Computed values

When ordered Na0.875Li0.125O (C2/m) is calculated with SevenNet-l3i5 (machine-learned potential) (remark: doubtful: the cell and its end members may not have kept one structure), the energy of mixing from LiO and NaO in the P63/mmc structure is 39.73 meV/atom.
We ran HSE06 on the (11-20) CuBa surface (R-3m) (d_slab = 6.6 Å) and found that its computed band gap is 0.0 eV.
When Ga2BaTe4 (Cccm) is calculated with PBE0, the computed band gap is 1.9 eV.
We ran r2SCAN on a neutral native Ba interstitial (Ba_{i}) in BaB6 (Pm-3m) (supercell of 56 atoms) and found that its largest shift of a host atom is 0.597 Å.
When Cd replacing Ga (CdGa) (site 1 of 3) in Ga5In2Sb7 (I-4m2) (1-in-10 replacement) is calculated with r2SCAN+rVV10, the substitution energy is 0.6 eV.
When the (110) AlCo2Ru surface (Fm-3m) (d_slab = 6.1 Å) is calculated with PBEsol, the surface energy is 2.4 J/m².
When a neutral Sc interstitial in ScPd5Si (P4/mmm) (28-atom cell) is calculated with HSE06, the density of states within about 0.4 eV of the Fermi level is 0.133 states/eV per atom.
When Ag5Au2Pd (Pbam) is calculated with r2SCAN, the lattice constant a is 5.731 Å, the lattice constant b is 11.45 Å and the lattice constant c is 4.137 Å.
We ran HSEsol+SOC on the (110) surface of NbRu5Al4 (P4/mmm) (4.3 Å film) and found that its computed band gap is 0.0 eV.
We ran TM on RuCoSrGe2 (I-4m2) and found that its density of states within about 0.2 eV of the Fermi level is 0.523 states/eV per atom.
We ran PBEsol+D3(BJ) on the (110) LaSO surface (Cmce) (d_slab = 10.7 Å) (remark: doubtful: it includes the strain energy of another functional's geometry) and found that its surface energy is 1.4 J/m².
When AuRhSr2Ba2 (P-4m2) is calculated with LAK, the computed band gap is 0.0 eV.
We ran HISS on the (001) surface of Pd3CuZn (Cmcm) (6.1 Å film) and found that its computed band gap is 0.0 eV.
When Sr2MgS2I2 (I4/mmm) is calculated with PBEsol, the mean electronic relative permittivity is 4.911, the long-wavelength refractive index (mean over directions) is 2.216 and the birefringence (extraordinary less ordinary index) is 0.027.
When the (010) AlCu2Pt surface (C2/m) (d_slab = 4.2 Å) is calculated with PBEsol, the computed band gap is 0.0 eV.
When the (100) Pd3Pt surface (I4/mmm) (d_slab = 5.8 Å) is calculated with r2SCAN, the computed band gap is 0.0 eV.
We ran r2SCAN on a neutral Au-on-Pt antisite in CaPt4Au8 (C2/m) (26-atom cell, from the pure elements) and found that its formation energy is 0.1 eV.
We ran LDA on Sn2Hg2Ag4SeS7 (P1) (remark: doubtful: it includes the strain energy of another functional's geometry) and found that its energy of mixing from Ag2HgSnSe4 and Ag2HgSnS4 in the Pmn21 structure is -1.333 meV/atom.
When the (001) surface of Pt6Ni5P (Immm) (11.5 Å film) is calculated with HSE06 (remark: doubtful: the run may have ended in a false, metastable or unconverged electronic or spin state), the density of states within about 0.2 eV of the Fermi level is 0.320 states/eV per atom, the spin polarisation near the Fermi level is -12.10 % and the largest spin moment on one atom is 1.435 μB.
When As replacing In (AsIn) in L12 InAg3 (1-in-8 replacement) is calculated with PBEsol, the substitution energy is 0.6 eV.
We ran AM05 on a neutral P antisite on the As site (PAs) (site 2 of 3) in ordered GaP0.625As0.375 (P1) (supercell size: 32 atoms, reference: pure elements) (remark: doubtful: it includes the strain energy of another functional's geometry) and found that its formation energy is -0.2 eV.
We ran HSE06 on a (11-20)-cut slab of IrKF6 (roughly 8 angstroms thick, using the ordered phase's crystallographic axes) and found that its largest spin moment on one atom is 1.393 μB.
We ran PBEsol on Rh3IrCr12 (Fm-3) and found that its computed band gap is 0.0 eV.
When NiAu5In4 (P-1) is calculated with SOGGA, the density of states within about 0.4 eV of the Fermi level is 0.407 states/eV per atom.
We ran PET-OMAD-S (machine-learned potential) on Cd4Pt4La3 (Immm) and found that its shear modulus (Hill average) is 14.99 GPa, its Young's modulus (Hill average) is 42.57 GPa, its highest zone-centre vibration of the computed cell is 160.6 cm⁻¹, its Poisson's ratio (Hill average) is 0.420, its longitudinal speed of sound in a polycrystal is 3.148 km/s and its transverse speed of sound in a polycrystal is 1.168 km/s.
We ran HSE06+D3(BJ) on Al2TiBr8 (C2/c) and found that its computed gap between filled and empty levels is 2.850 eV and its largest spin moment on one atom is 1.640 μB.
When the (101) Rb2TeCl6 surface (I4/m) (d_slab = 17.7 Å) is calculated with PBEsol, the computed band gap is 2.6 eV. As measured, bulk Rb2TeCl6 (Fm-3m) has an optical gap of 2.38 eV (300 K, diffuse reflectance).
We ran PET-OMat-S (machine-learned potential) on Pt4Ni2Fe3 (Imm2) and found that its volume is 14 Å³ per atom.
We ran LDA on the (110) KO surface (Cmce) (d_slab = 9.6 Å) and found that its computed band gap is 1.3 eV.
We ran SevenNet-l3i5+D3(BJ) (machine-learned potential) on Ge replacing As (GeAs) (site 6 of 6) in Al7PAs6 (Cm) (1-in-18 replacement) and found that its substitution energy is 1.3 eV.
When the (10-10) surface of IrRh2CoAl4 (R-3m) (6.0 Å film) is calculated with LDA (remark: doubtful), the work function is 4.6 eV.
We ran PBEsol+DMFT on Ag replacing Ir (AgIr) in CoIrSi (P4/nmm) (1-in-8 replacement) and found that its largest lasting moment of a d shell in the paramagnet is 0.296 μB and its largest instantaneous moment of a d shell is 1.398 μB.